formula; space group; case; experimental value; functional; atomic volume [A^3/atom]
hexagonal BaZnGa; No. 194; -; -; PET-OMat-S (machine-learned potential); 30
cubic BaZrRhAl; No. 216; -; -; r²SCAN; 21
SiN2; Pa-3; -; -; DFT-LDA; 7
orthorhombic NaLi2VS2Se2; No. 35; -; -; PET-MAD-S 1.6 (machine-learned potential); 31
Ga2AsBi; I-42d; -; -; DFT-LDA; 26
FePtCu2; P4mm; -; -; GGA-PBEsol; 12
monoclinic K2Li2PtO4; No. 12; -; -; r²SCAN; 12
cubic FrCsAgInCl6; No. 216; -; -; GGA-PBEsol; 28
TiMoSi; P4/nmm; -; -; HSE; 15
hexagonal AlB2; No. 191; -; -; mBEEF; 8
monoclinic ordered Ta0.25Nb0.75As0.5P0.5; No. 8; -1.2% equibiaxial strain in (001); -; HSE03+SOC; 16
rhombohedral LaAlGa2O6; No. 148; -; -; r²SCAN; 12
rhombohedral MnCdSe2; No. 166; -; -; GGA-PBEsol; 21
hexagonal Li3P; No. 194; pressurized to 9 GPa; Li3P (P63/mmc) at ambient pressure: volume = 14.63 Å³/atom (167 K, diffraction); r²SCAN; 12
Ru2Cu; P-6m2; -; -; GGA-PBEsol; 13
rhombohedral Sc2S3; No. 148; -; -; r²SCAN+D3(BJ); 21
monoclinic Ag2CdSiSeTe3; No. 8; -; -; GGA-PBEsol; 29
Ca2Ge3; C2/m; -; -; r²SCAN; 24
trigonal Pd9Mg2Cd; No. 164; -; -; r²SCAN; 15
rhombohedral ordered Sn0.2Ge0.8Se0.8Te0.2; No. 160; -; -; SevenNet-l3i5 (machine-learned potential); 26
B20 PtAl; P213; +3.6% uniaxial strain along [111]; -; r²SCAN-L; 15
CsCl-type RuSi; -; -; -; DFT-LDA; 12
cubic V6GeAs; No. 200; -; -; GGA-PBEsol; 13
InGaAl3N5; Imm2; -; -; r²SCAN; 12